DFT results

Task: estimate the LDA result for NiAl2 in Fm-3m (on the lattice of NiSi2).
Answer: magnetic moment per atom 0.00 μB/atom

Task: estimate the HSE06 result for Li2MnCl4 in I-42m (+2.4% biaxial strain in the (001) plane, other dimensions held).
Answer: magnetic moment per atom 0.71 μB/atom

Task: estimate the PBEsol result for MnFe2Pt2Pd5 in P4mm (-2.4% biaxial strain in the (001) plane, other dimensions held).
Answer: magnetic moment per atom 1.13 μB/atom

Q: What does LDA (VWN) give for CrAu2 in I4/mmm?
A: The magnetic moment per atom is 0.00 μB/atom.

Task: estimate the HSEsol result for MnAu8Cu2 in C2/m (+0.75% biaxial strain in the (100) plane).
Answer: magnetic moment per atom 0.40 μB/atom

Q: What does r2SCAN give for Co2Pt3 in R-3m?
A: The magnetic moment per atom is 0.95 μB/atom.

Task: estimate the HSE06 result for HfTi2Cr2N5 in R3m (+1.6% biaxial strain in the (0001) plane).
Answer: magnetic moment per atom 0.54 μB/atom

Q: What does HISS give for FePtNi14 in Amm2 (-0.75% biaxial strain in the (100) plane)?
A: The magnetic moment per atom is 0.94 μB/atom.

Q: What does GAM give for TiFe2Al in Fm-3m (remark: doubtful)?
A: The magnetic moment per atom is 0.92 μB/atom.
Measurements on TiFe2Al (phase not stated) find a saturation moment per atom of 0.0275 μB (4.2 K).

Task: estimate the HSE06 result for Cr3Co in Pm-3n.
Answer: magnetic moment per atom 0.74 μB/atom

Task: estimate the r2SCAN result for Cr4ZrSe8 in P-3m1 (+1.5% biaxial strain in the (0001) plane).
Answer: magnetic moment per atom 0.90 μB/atom

Q: What does PBEsol give for CoPd in Pmma (+3% biaxial strain in the (001) plane, other dimensions held)?
A: The magnetic moment per atom is 1.14 μB/atom.
In the lab, unstrained CoPd (alloy, Fm-3m) shows a saturation moment per atom of 1.165 μB (magnetic induction).

Q: What does PBEsol give for Hf3FeRh2 in P4/mmm (-1.2% biaxial strain in the (001) plane) (remark: doubtful)?
A: The magnetic moment per atom is 0.02 μB/atom.

Task: estimate the vdW-DF-C09 result for Sr2MnBr6 in R-3 (on the lattice of Ca2MnBr6).
Answer: magnetic moment per atom 0.56 μB/atom

Task: estimate the r2SCAN result for Mn2Fe3Al3 in Pmmm.
Answer: magnetic moment per atom 1.61 μB/atom

Task: estimate the v2-sregTM result for Mo6Co7 μ phase (+2.4% uniaxial strain along [0001]).
Answer: magnetic moment per atom 0.26 μB/atom